| Crystal | Space group | Case | experimental value | Functional | Result |
|---|---|---|---|---|---|
| CoZnAs | No. 129 | - | - | r²SCAN | formation energy from the elements -0.14 eV per atom |
| barium selenite | No. 11 | - | - | DD-r2SCANH with spin-orbit coupling | calculated bandgap 6.90 eV |
| Rb2RhH5 | No. 63 | - | - | HSE06 | calculated minimum direct energy gap 2.45 eV |
| 3R-CuRhO2 | - | temperature: 300, doping: 21 | - | scattering in proportion to the density of states in r2SCAN | Seebeck coefficient at 300 K and an electron concentration of 10²¹ cm⁻³ with a scattering rate proportional to the density of states -36 μV/K; p-type Seebeck coefficient S (p = 10²¹ cm⁻³, T = 300 K, τ⁻¹ ∝ DOS) 139 μV/K |
| calcium magnesium nitride | No. 164 | start: r²SCAN | band gap = 3.2 eV (trigonal P-3m1, powder, 300 K, diffuse reflectance) | G0W0@r2SCAN | lowest direct E_g^QP (G0W0 from r2SCAN) 3.82 eV; energy difference between the lowest direct and fundamental quasiparticle gaps (G₀W₀, r²SCAN starting point) 0.00 eV |
| Li4Fe3F12 | R-3 | - | - | r2SCAN+U | calculated density 3.60 g/cm³; energy relative to competing phases -1 meV per atom |
| Na2Ca8Pb3Bi2 | No. 139 | - | - | PBE | formation energy from the elements -0.55 eV per atom |
| NaFe2O3 | No. 164 | - | - | r²SCAN | formation energy from the elements -1.61 eV per atom |
| ReOs3B2 | No. 156 | - | - | r²SCAN | compression modulus 388 GPa |
| LiCaAs | No. 189 | - | - | r2SCAN+rVV10 | mean atomic volume 20.6 A^3/atom |
| YOsIr | Imma | - | YOsIr (phase not stated): band gap = 0 eV (a metal, no gap) | r²SCAN | calculated bandgap 0.00 eV |
| Fe2VS4 | No. 43 | - | - | r2SCAN+rVV10 | magnetic moment 0.00 μB per atom |
| Ba2SiO4 | Cmcm | - | Ba2SiO4 (Pnma): volume = 15.84 Å³/atom (diffraction) | r²SCAN | mean atomic volume 17.3 A^3/atom |
| GeWO3 | No. 12 | - | - | r2SCAN+rVV10 | formation energy from the elements -1.73 eV per atom |
| SrGe(BO3)2 | No. 148 | - | - | GW (G0W0@r2SCAN) | calculated bandgap 7.77 eV |
| chromium disilicide | No. 139 | - | CrSi2 (P6222): formation enthalpy = -23.1 kcal/mol (298 K) | the RPA on formation and cohesion (on PBEsol's orbitals) | ACFDT-RPA formation energy -0.28 eV per atom; E_coh (RPA) 4.42 eV per atom |